Calculated properties

Task: estimate the BEEF-vdW result for Hf2TeSe (P-6m2).
Answer: calculated band gap 0.00 eV

Task: estimate the MACE-MPA-0 (machine-learned potential) result for K2AgAuSe2 (P-6m2).
Answer: lowest optical phonon at the zone centre (negative if imaginary) 30.86 cm⁻¹

Q: What does DFT-r2SCAN give for Ba4NiAgO8 (Cmmm)?
A: The net moment is 0.05 μB per atom.

Task: estimate the DFT-PBEsol result for HfRu2Cu (P4/mmm) (at 12 GPa) (remark: doubtful).
Answer: mean Fermi velocity 3.539 10⁵ m/s

Q: What does BEEF-vdW give for Ca2MnI6 (R-3)?
A: The volume is 42.3 Å³ per atom.

Task: estimate the optB86b-vdW result for HfCuSi (P63/mmc).
Answer: density of states within about 0.2 eV of the Fermi level 0.375 states/eV per atom

Q: What does DFT-PBEsol give for Zr4Pt4SnGeSi2 (Pm) (-1.2% strain applied along the [001] axis) (remark: doubtful)?
A: The mean electron mass is 1.08 electron masses.

Task: estimate the HSE06+D3(BJ) result for C4H6N4O3S2 (P-1).
Answer: calculated smallest direct gap 4.580 eV

Q: What does DFT-HSE06 give for Ge2SeTe (Cm) ((001) biaxial strain, ε = +1.5%)?
A: The calculated smallest direct gap is 1.023 eV, the energy relative to the unstrained cell is 1.792 meV/atom and the mean in-plane stress, positive in tension is 0.829 GPa.

Q: What does DFT-PBEsol give for NaCu3Se2 (R-3m)?
A: The density of states within about 0.2 eV of the Fermi level is 0.214 states/eV per atom.

Q: What does DFT-HSE06 give for SrCaCu2As2 (P-3m1)?
A: The calculated smallest direct gap is 1.029 eV.

Q: What does r2SCAN+rVV10 give for Rh7Ag (Fm-3m)?
A: The density of states within about 0.2 eV of the Fermi level is 1.441 states/eV per atom.

Task: estimate the DFT-PBEsol result for LaIrSbO6 (P312) ((0001) biaxial strain, ε = -3%).
Answer: volume 13.6 Å³ per atom

Task: estimate the DFT-PBEsol result for Cd5Hg2Se2Te5 (R3m).
Answer: volume 32.6 Å³ per atom

Q: What does DFT-HSE06 give for B8 magnesium telluride (+2% strain applied along the [11-20] axis)?
A: The volume is 26.3 Å³ per atom.
Experiment gives unstrained MgTe (P63mc) a volume of 32.42 Å³/atom (diffraction).

Q: What does DFT-HSE06 give for β-cristobalite silicon dioxide (I-42d)?
A: The lattice constant a is 5.017 Å, the lattice constant c is 7.327 Å, the density is 2.164 g/cm³ and the mean distance to the nearest neighbour is 1.610 Å.
Measurements on SiO2 (I-42d) find a = 5.07, c = 7.17 Å (β-cristobalite). Measurements on SiO2 (phase not stated) find a density of 2.6 g/cm³ (not fused silica).

Q: What does DFT-HSE06 give for Cr2TiW2N5 (P3m1) (ε_biax = +2% in the (0001) plane, all other strains zero) (remark: doubtful)?
A: The calculated band gap is 0.00 eV.

Q: What does MACE-MPA-0 (machine-learned potential) give for RuCo6Ag3 (P3m1)?
A: The lowest optical phonon at the zone centre (negative if imaginary) is 26.87 cm⁻¹.

Q: What does DFT-HSE06 give for AsNO (Cc)?
A: The mean distance from the As site to its 4 nearest neighbours is 1.740 Å.

Q: What does DD-RSH-CAM give for CdI2-type silicon(IV) sulfide (shear strain of +4.5% between the [0001] and [1-100] directions)?
A: The calculated smallest direct gap is 3.081 eV.

Task: estimate the DFT-PBEsol result for BiVO4 (Cmcm).
Answer: volume 16.0 Å³ per atom
In experiments on BiVO4 (Pbcn), the volume is 13.44 Å³/atom (diffraction).

Task: estimate the WC result for Fe3Pt2PdNi6 (Pmm2).
Answer: density of states within about 0.4 eV of the Fermi level 0.885 states/eV per atom, spin polarisation near the Fermi level -57.95 % and largest spin moment on one atom 3.071 μB

Task: estimate the SevenNet-l3i5 (machine-learned potential) result for CdTlN3O6 (R3).
Answer: energy of formation -0.47 eV per atom

Q: What does PBEsol+DMFT give for L12 Fe3Pt (Pm-3m) (+4.5% uniaxial strain along [110], other dimensions held)?
A: The largest lasting moment of a d shell in the paramagnet is 2.491 μB and the largest instantaneous moment of a d shell is 2.759 μB.